## PtIr [R-3m]
CHGNet 0.3.0 (machine-learned potential) results
V/N: 15.1 Å3/atom

## PbZnSnSe4 [#82], uniaxial [001] strain of -1%
DFT-PBEsol results
calculated Eg^dir: 1.152 eV

## CsKGe2Br6 [#6]
DFT-r2SCAN results
formation energy from the elements: -1.31 eV/atom

## Ba3Al3SiGe2 [R32]
DFT (LDA) results
average DOS within approximately ±0.2 eV of the Fermi level: 0.580 states/eV per atom

## P4Te3 [#166]
rVV10 results
remark: doubtful
average DOS within approximately ±0.2 eV of the Fermi level: 0.123 states/eV per atom

## Sc4Ga3N7 [C2/m]
PET-OMat-S (machine-learned potential) results
remark: without LO-TO splitting
highest phonon wavenumber at q = 0 (without LO–TO splitting): 665 cm^-1

## InGa4AlP6 [R3]
MACE-MPA-0 (machine-learned potential) results
V/N: 21.9 Å3/atom

## Mn3Pd [#221]
DFT-PBEsol results
remark: not the ground state
crystal density: 9.846 g/cc
avg. NN distance rNN: 2.529 angstrom
lattice parameter a: 3.576 angstrom
⟨dNN⟩ (Mn site, 12-fold coordination): 2.529 angstrom

## B3 aluminum phosphide
GW (G₀W₀@PBE) results
calculated Eg^dir: 4.128 eV
experiment: smallest direct gap = 3.62 eV (zincblende, 298 K)

## SrAl2ZrO6 [#155], under 12 GPa pressure
PBE0@PBE results
calculated Eg^dir: 6.361 eV

## TaSbS5 [Amm2]
SevenNet-0 (machine-learned potential) results
remark: doubtful: it relaxed to a cell whose proportions differ from the given one's by over 8%
V/N: 26.2 Å3/atom

## InGa2As3 [#119], +1.2% isotropic strain within the (001) plane
PET-OMAD-S (machine-learned potential) results
remark: without LO-TO splitting
highest phonon wavenumber at q = 0 (without LO–TO splitting): 242 cm^-1

## lutetium hexaboride [#221]
PET-MAD-S 1.6 (machine-learned potential) results
K0: 169 GPa

## CuSnO2, freestanding sheet, under an in-plane biaxial strain of -1.5%
DFT-PBEsol results
remark: doubtful
work function Φ: 4.91 eV

## ordered Mn3Ga0.5Al0.5 [#65], +2.4% isotropic strain within the (001) plane
DFT-PBEsol results
d_max from Ga to its first coordination shell: 2.699 angstrom
lattice strain Δd/d0 of the (001) planes: -1.217 %

## TiPt3Si4 [#6]
PET-MAD-S 1.6 (machine-learned potential) results
V/N: 15.2 Å3/atom

## HfSSe [#160]
PBE+D3(BJ) results
remark: without LO-TO splitting
highest phonon wavenumber at q = 0 (without LO–TO splitting): 324 cm^-1

## Sn4Ge3 [#12], (010) in-plane biaxial strain of +2.4%, no out-of-plane cell relaxation
DFT-PBE results
avg. NN distance rNN: 2.938 angstrom
d_min(Sn–first shell): 2.968 angstrom
d_max from Sn to its first coordination shell: 3.950 angstrom

## tetragonal lead titanate, uniaxial [001] strain of +0.8%
PET-OMat-S (machine-learned potential) results
V/N: 14.1 Å3/atom
experiment: unstrained PbTiO3 (P4mm): volume = 12.68 Å³/atom (298 K, diffraction)

## ordered In0.5Al0.5N [#160], under 6 GPa pressure
PBE0@PBE results
calculated Eg^dir: 2.653 eV
experiment: In0.5Al0.5N (alloy, wurtzite, P63mc): optical gap = 2.56 eV (film, sputtered on sapphire, degenerate n-type 10^20-10^21 cm-3, Burstein-Moss shifted)

## ZnSiPSb [R3m]
PET-MAD-S 1.6 (machine-learned potential) results
formation energy from the elements: 0.08 eV/atom

## MoCoNi [#107]
MACE-MPA-0 (machine-learned potential) results
GH: 68.15 GPa
aggregate Young's modulus Y (VRH): 182.0 GPa
C11: 314.3 GPa
C12: 101.1 GPa
C13: 153.9 GPa
C33: 218.2 GPa

## W2Ta [#164], constrained to the W2Mo lattice
DFT-PBE results
remark: doubtful
average vF: 7.694 10⁵ m/s

## silicon carbide [#156]
DFT-PBE results
lattice parameter a: 3.099 angstrom
c: 12.68 angstrom
crystal density: 3.156 g/cc
avg. NN distance rNN: 1.898 angstrom
d_min(Si–first shell): 1.897 angstrom
d_max from Si to its first coordination shell: 1.906 angstrom
experiment: SiC (phase not stated): density = 3.21 g/cm³ (platelets)